We ran DFT-r2SCAN on the (001) facet of iron arsenide (Fe2As) [P4/nmm] (5.8 Å thick) and found that its theoretical bandgap is 0.00 eV. In the lab, bulk Fe2As (P4/nmm) shows a band gap of 0 eV (metallic, no gap).

We ran DFT-HSE06 on ordered Mg0.5Zn0.5O (010) [C2/m] (4.5 Å thick) (remark: doubtful: the step to a band edge, which was taken from another method's bands, may not hold here) and found that its theoretical bandgap is 1.63 eV. Measurements on Mg0.5Zn0.5O (alloy) find a band gap of 4.5 eV (film, metastable solid solution).

We ran DFT-PBEsol on RbH2CdOI3 [Cc] and found that its theoretical bandgap is 2.59 eV.

When lithium niobate-type ZnGeO3 is calculated with DFT-PBEsol, the theoretical bandgap is 1.64 eV.